Formula & Symmetry & System & experimental value & Method & Remark & Result \\
\hline
Hf$_2$AgCd & P4mm & +3% (001) biaxial strain & - & PET-OMAD-S (machine-learned potential) & - & mean atomic volume 20.2 Å^3/atom \\
ordered Sn$_{0.5}$Ge$_{1.5}$SiN$_4$ & Imm2 & -1% (001) biaxial strain & - & GGA-PBE & - & directionally averaged hole effective mass (harmonic mean) 0.929 m₀ \\
Cr$_2$OTeI$_2$ & Pmm2 & - & - & r²SCAN & - & net spin moment 1.03 μB per atom \\
ordered Hf$_{0.25}$Zr$_{0.75}$O$_2$ & Pmm2 & -0.8% [010] uniaxial strain & - & HSE06@PBE & - & calculated smallest direct gap 6.266 eV \\
polar corundum GaFeO$_3$ & - & - & - & r²SCAN & not the ground state & mean atomic volume 10.0 Å^3/atom \\
rock salt AgCl & Fm$\bar{3}$m & starting from the halite prototype & volume = 21.33 Å³/atom (diffraction) & PET-OMAD-S+D3(BJ) (machine-learned potential) & - & mean atomic volume 19.3 Å^3/atom \\
ordered Ge$_{0.5}$Si$_{2.5}$N$_4$ & Pm & +3% (010) biaxial strain & - & GFN1-xTB (tight binding) & - & calculated energy gap 3.06 eV \\
Gd$_2$CuO$_4$ & I4/mmm & -1.5% [001] uniaxial strain & - & GGA-PBE & - & mean lateral strain ε$_{lat}$ 0.204 % \\
ordered Zr$_{0.75}$Ti$_{0.25}$N & R$\bar{3}$m & +3.6% shear deformation between [1$\bar{1}$00] and [0001] & - & PET-OMat-S (machine-learned potential) & - & ΔE vs. the undeformed cell 7.381 meV/atom; τ 5.657 GPa \\
EuAgO2 & R-3m & - & - & GGA-PBE & - & ρ$_{calc}$ 6.755 g/cm³; average distance from each atom to its closest neighbor 2.127 Å; length of lattice vector a 3.661 Å; cell parameter along the c axis 18.54 Å; mean distance between the silver site and the 2 closest atoms 2.052 Å \\
ScNbO4 & P-4m2 & at 4 GPa & - & GGA-PBEsol & - & length of lattice vector a 3.464 Å; cell parameter along the c axis 5.103 Å; ρ$_{calc}$ 5.473 g/cm³; average distance from each atom to its closest neighbor 2.002 Å; mean distance between the scandium site and the 4 closest atoms 2.037 Å \\
ordered NbAs$_{0.5}$P$_{0.5}$ & Imm2 & - & - & GGA-PBEsol & doubtful & mean density of states in a window of roughly ±0.2 eV centred on E$_F$ 0.172 states/eV per atom; average band velocity magnitude at E$_F$ 3.136 10⁵ m/s \\
PbGeCO & P3m1 & - & - & MACE-MPA-0+D3(BJ) (machine-learned potential) & - & formation energy -0.19 eV/atom \\
Sb$_2$STe$_2$ & Cm & - & - & revTPSS & doubtful: the gap is so narrow that the bands may be inverted & electron effective mass 0.19 m₀ \\
In$_2$GaSb$_3$ & Pm & - & - & GGA-PBE & - & length of lattice vector a 7.967 Å; b lattice parameter 4.591 Å; cell parameter along the c axis 11.25 Å; ρ$_{calc}$ 5.363 g/cm³; average distance from each atom to its closest neighbor 2.772 Å; β (conventional cell) 90.08 deg \\
NiCdBi$_8$ & C222 & - & - & PET-OMat-S (machine-learned potential) & - & formation energy 0.09 eV/atom \\
Sc$_3$GaAl$_2$N$_6$ & Cm & - & - & MACE-MPA-0 (machine-learned potential) & - & mean atomic volume 12.6 Å^3/atom \\
ordered Ba$_{0.5}$Sr$_{0.5}$TiO$_3$ & Pm & - & Ba0.5Sr0.5TiO3 (alloy, Pm-3m): optical gap = 3.2 eV (film, spin-coated at 8000 rpm on Si(100), annealed 850 C, reflectance Tauc plot) & HSE & - & calculated energy gap 3.60 eV \\
Cs3AgO & P63/mmc & - & - & GGA-PBEsol & - & ε$_s$ 11.5 \\
ordered CdSe$_{0.8}$Te$_{0.2}$ & I$\bar{4}$m2 & - & CdSe0.8Te0.2 (alloy, P63mc): band gap = 1.56 eV (film, optical absorption) & HSE & - & calculated energy gap 1.31 eV \\
ordered In$_{0.5}$Ga$_{0.25}$Al$_{0.25}$P & Pmm2 & - & - & PET-MAD-S 1.6+D3(BJ) (machine-learned potential) & - & formation energy -0.47 eV/atom \\
CdZnW2O8 & P2 & - & - & GGA-PBEsol & without LO-TO splitting & top zone-centre optical mode 876 cm⁻¹ \\
BO$_2$N & - & 2D sheet, -0.5% in-plane uniaxial strain perpendicular to the shortest lattice vector & - & GGA-PBEsol & doubtful & electron affinity χ 7.30 eV \\
BaSr$_2$Ti$_3$O$_9$ & Cmmm & - & - & WC & doubtful & directionally averaged hole effective mass (harmonic mean) 1.106 m₀ \\